Simulation summary

Crystal & Symmetry & System & lab value & Theory & Result \\
\hline
trigonal Se6Sn2Zr & P-3m1 & - & - & rev-vdW-DF2 & computed maximum bandgap in the neighbourhood of the Fermi energy 0.346 eV; computed ε(lowest unoccupied) − ε(highest occupied) 0.346 eV \\
chalcopyrite ZnSnP2 & I-42d & Bi substituting for P, 1 in 16 & undoped ZnSnP2 (I-42d): band gap = 1.45 eV (298 K) & HSE06 & computed maximum bandgap in the neighbourhood of the Fermi energy 1.204 eV; computed ε(lowest unoccupied) − ε(highest occupied) 1.204 eV \\
BaSrAg2Sb2 & P-3m1 & neutral Ag vacancy, 24-atom cell & - & HSE06 & computed maximum bandgap in the neighbourhood of the Fermi energy 0.522 eV; computed ε(lowest unoccupied) − ε(highest occupied) 0.000 eV \\
monoclinic Al2InN7Sc4 & Cm & - & - & OFR2 & computed maximum bandgap in the neighbourhood of the Fermi energy 1.084 eV; computed ε(lowest unoccupied) − ε(highest occupied) 1.084 eV \\
cubic Cs2F6KRh & Fm-3m & point defect Ba(K), 1/4 substitution & - & DD-PBE0 & computed maximum bandgap in the neighbourhood of the Fermi energy 4.543 eV; computed ε(lowest unoccupied) − ε(highest occupied) 0.000 eV; net magnetic moment of the simulation cell (spin only) 1 Bohr magnetons; max. atomic spin moment ms 0.282 Bohr magnetons \\
triclinic ordered CuIn0.75Al0.25Se2 & P1 & point defect Pb(In) (site 1 of 3), 1/6 substitution & CuIn0.75Al0.25Se2 (alloy, I-42d): band gap = 1.25 eV (film, long-wavelength edge of solar-cell quantum efficiency) & PBEsol & computed maximum bandgap in the neighbourhood of the Fermi energy 0.330 eV; computed ε(lowest unoccupied) − ε(highest occupied) 0.000 eV \\
cubic Ba2IrNbO6 & Fm-3m & - & - & HSE06 & computed maximum bandgap in the neighbourhood of the Fermi energy 2.934 eV; computed ε(lowest unoccupied) − ε(highest occupied) 2.934 eV \\
hexagonal GaInS3 & P6_1 & point defect Cd(In), 1/6 substitution & undoped GaInS3 (P61): band gap = 2.73 eV (imaging spectroscopic ellipsometry) & PBEsol & computed maximum bandgap in the neighbourhood of the Fermi energy 1.850 eV; computed ε(lowest unoccupied) − ε(highest occupied) 0.000 eV \\